Calculated properties

We ran r²SCAN+U, with Eu³⁺ and U = 5 eV on trigonal EuHfSbO₆ [P312] (U: 5, valence: 3) and found that its position of the highest occupied 4f level (r2SCAN+U) is -3.7 eV and its lowest-lying empty 4f level position calculated with r2SCAN + Hubbard U is 2.1 eV.

When orthorhombic indium manganite [Pnma] is calculated with r²SCAN+U, the density ρ is 6.66 g/cm³ and the energy relative to competing phases is 59 meV per atom.

We ran DFT (r2SCAN) on monoclinic CuMg₂O₃ [C2/c] (remark: the magnetic order is undecided) and found that its max. atomic moment is 0.66 μ_B, its magnetization is 0.00 T and its min(E_non-FM) − E_FM is 0.0 meV per magnetic atom.

We ran r²SCAN+U on trigonal BaNi(TeO₃)₂ [P3̄] and found that its magnetization M is 0.00 μ_B/atom.

When orthorhombic strontium azide [Fddd] is calculated with the learned potential PET-MAD, the MLIP energy of the lowest competing structure found relative to the crystal (both relaxed with the same MLIP) is -8 meV per atom.

We ran DFT (r2SCAN) on monoclinic silver carbonate and found that its density ρ is 6.10 g/cm³, its energy relative to competing phases is -83 meV per atom and its cohesive energy E_c is 4.50 eV atom⁻¹. Experimentally, it has a density of 6.1 g/cm³.

We ran DFT (r2SCAN) on orthorhombic ThMnAl [Imma] and found that its magnetization M is 0.00 μ_B/atom.

We ran DFT (r2SCAN) on orthorhombic silver orthovanadate [Fdd2] and found that its E_form is -1.18 eV atom⁻¹.

When zinc-blende manganese(II) oxide is calculated with r²SCAN+U, the frozen-geometry energy gain of ferromagnetic over antiparallel order is -196.9 meV per magnetic atom, the shift in FM stabilisation energy relative to antiparallel order for each 1% of volume expansion is 9.25 meV per magnetic atom and the local moment size ratio m_FM/m_AFM is 1.02.

When orthorhombic RbFe₂F₇ [Pmc2₁] is calculated with r²SCAN+U, the max. atomic moment is 4.03 μ_B, the magnetization is 0.00 T and the min(E_non-FM) − E_FM is -109 meV per magnetic atom.

We ran r²SCAN+rVV10 on BiRhCl6 [R-3] and found that its magnetization M is 0.00 μ_B/atom.

When monoclinic CuMnO(PO₄) [C2/c] is calculated with r²SCAN+U, the calculated direct band gap is 0.34 eV.

We ran hybrid DFT (HSE06) on monoclinic SbBr₄Cl [C2/m] and found that its calculated E_gap is 1.75 eV.

We ran r²SCAN+rVV10 on orthorhombic CsCoMnS₃ [C222₁] and found that its E_form is -0.96 eV atom⁻¹.

When monoclinic copper(II) chloride [C2/c] is calculated with r²SCAN+rVV10, the maximal altermagnetic spin-splitting energy is 0.30 eV, the average AM spin splitting is 0.082 eV and the stabilization energy of the best altermagnetic state over the best non-altermagnetic state is 1.4 meV per magnetic atom.

When Li2SiTeO6 [R3] is calculated with DFT (r2SCAN), the cell volume per atom is 8.8 Å^3/atom.

When Li9Mg7N8 [F-43m] is calculated with DFT (PBEsol), the E_form is -0.62 eV atom⁻¹.

When tetragonal boron trioxide [P4̄n2] is calculated with hybrid DFT (HSE06), the E_form is -2.44 eV atom⁻¹. Experimentally, B2O3 (phase not stated) has a formation enthalpy of -1273.5 kJ/mol (298.15 K).

We ran DFT (PBE) on orthorhombic UTa₅Si₃ [Fmmm] and found that its E_form is -0.50 eV atom⁻¹.

When BaCaTiO4 [Cmcm] is calculated with DFT (r2SCAN), the E_form is -3.30 eV atom⁻¹.

We ran r²SCANh on cubic CuB₆S₃ [F4₁32] and found that its E_form is -0.34 eV atom⁻¹.

We ran DFT (r2SCAN) on K2Te2O7 [Imma] and found that its cell volume per atom is 13.8 Å^3/atom.

We ran DFT (PBE) on rhombohedral ordered GeTe₀.₅Se₀.₅ [R3m] and found that its cell volume per atom is 26.0 Å^3/atom.

We ran r²SCAN+U+rVV10 on K3NaFeCl6 [C2] and found that its E_form is -1.79 eV atom⁻¹.

When cubic Cs₂TlPBr₆ [Fm3̄m] is calculated with DFT (r2SCAN), the density ρ is 4.45 g/cm³, the energy relative to competing phases is 26 meV per atom and the cohesive energy E_c is 2.64 eV atom⁻¹.

We ran DFT (PBEsol) on tetragonal barium tungstate [P4/nbm] and found that its E_form is -2.66 eV atom⁻¹. In the lab, BaWO4 (I41/a) shows a formation enthalpy of -407.7 kcal/mol (298 K).

We ran r²SCAN+U on monoclinic CoScF₆ [P2₁/c] and found that its cell volume per atom is 13.5 Å^3/atom.

When tetragonal Er₂HgSb₂ [P4/nmm] is calculated with DFT (r2SCAN), the E_form is -0.97 eV atom⁻¹.

When trigonal CsLuHf₂O₆ [P3̄m1] is calculated with r²SCAN+rVV10, the E_form is -3.44 eV atom⁻¹.

We ran DFT (r2SCAN) on K3SbS2F4 [P1] and found that its density ρ is 2.85 g/cm³, its energy relative to competing phases is 51 meV per atom and its cohesive energy E_c is 3.59 eV atom⁻¹.

We ran r²SCAN+U on rhombohedral BaCo₂(PO₄)₂ [R3̄] (remark: the magnetic order is undecided) and found that its max. atomic moment is 2.63 μ_B, its magnetization is 0.44 T and its min(E_non-FM) − E_FM is 0.0 meV per magnetic atom.

We ran DFT (PBE) on orthorhombic Rb₂AgVSe₄ [Fddd] and found that its cell volume per atom is 32.7 Å^3/atom. When it is measured, the volume is 30.71 Å³/atom (diffraction).